Calculated properties

ZnHfF6 in R-3 | PBEsol | calculated E_g 6.2 eV
Fr2CsK3Cl6 in C2/m | HSEsol+SOC | calculated lowest direct band-gap energy E_dir 5.702 eV
GaBP2 in R3m, +3% (0001) biaxial strain, out-of-plane dimension fixed | evGW@r2SCAN | calculated E_g 1.6 eV
Hf2TiS4Se2 in P3m1, fixed Hf2SnS4Se2 cell | r2SCAN+D3(BJ) | avg. NN distance r_NN 2.550 Å | average of the 6 shortest interatomic distances from the Ti site 2.536 Å
Rb2PtF6 in Fm-3m | HSE06 | calculated E_g 5.0 eV
MgZnGe2As4 in I-4 | PBEsol | elastic stiffness constant C13 48.82 GPa | elastic stiffness constant C33 86.70 GPa | elastic stiffness constant C44 41.17 GPa | isotropic Poisson ratio (VRH) 0.287 | speed of sound (longitudinal, polycrystalline) 4.669 km/s | transverse sound velocity v_t of the polycrystalline aggregate 2.550 km/s
Co2GaGe in Fm-3m, +4.5% biaxial strain parallel to (001) | HSEsol | average volume per atom 12 Å^3/atom
Ba4PbTe5 in I4/mmm | PBEsol | compression modulus 34 GPa
stannite Ag2ZnSiS4 | PBEsol (remark: doubtful) | one-third of the trace of the high-frequency dielectric tensor 6.940 | κ_l,avg (300 K) 1.249 W m-1 K-1 | in-plane (⊥ c) lattice thermal conductivity at 300 K 1.403 W m-1 K-1 | lattice thermal conductivity in the c direction at 300 K 0.940 W m-1 K-1 | average κ_L at 300 K (isotopically pure) 1.257 W m-1 K-1 | static refractive index n(0) averaged over directions 2.635
Pt5SnSb in P4/mmm | PBEsol | calculated E_g 0.0 eV
LaGe2NbO8 in I-4m2 | PET-OMat-S (machine-learned potential) | lowest optical-branch frequency at the BZ center (negative for an imaginary mode) 71.35 cm^-1 | κ_l,avg (300 K) 3.663 W m-1 K-1 | in-plane (⊥ c) lattice thermal conductivity at 300 K 3.284 W m-1 K-1 | lattice thermal conductivity in the c direction at 300 K 4.422 W m-1 K-1 | average κ_L at 300 K (isotopically pure) 3.671 W m-1 K-1
ordered Sc0.5In0.25Al0.25N in C2/m | HSE06 | calculated E_g 2.8 eV
Ga3AlP4 in R3m, -1.6% uniaxial strain along [0001] | PET-MAD-S 1.6 (machine-learned potential) | elastic strain energy 2.384 meV/atom | applied uniaxial stress (σ > 0 for tension) -2.415 GPa
BiNbO4 in C2/c, +2% biaxial strain in the (001) plane | LC-ωPBE (remark: without LO-TO splitting) | highest-frequency Γ mode without LO–TO splitting 822 cm^-1; vs observed: unstrained BiNbO4 (Pnna): highest zone-centre phonon 894 cm⁻¹ (powder, Raman scattering at room temperature)
CoAu5 in Cmmm | r2SCAN (remark: not the ground state) | electronic density of states near the Fermi level (within about 0.2 eV) 0.314 states/eV per atom | spin polarization near the Fermi level -19.19 % | max. atomic spin moment m_s 2.060 Bohr magnetons
W2Mo2Ir3Pt in Cmm2 | HISS+SOC | calculated E_g 0.0 eV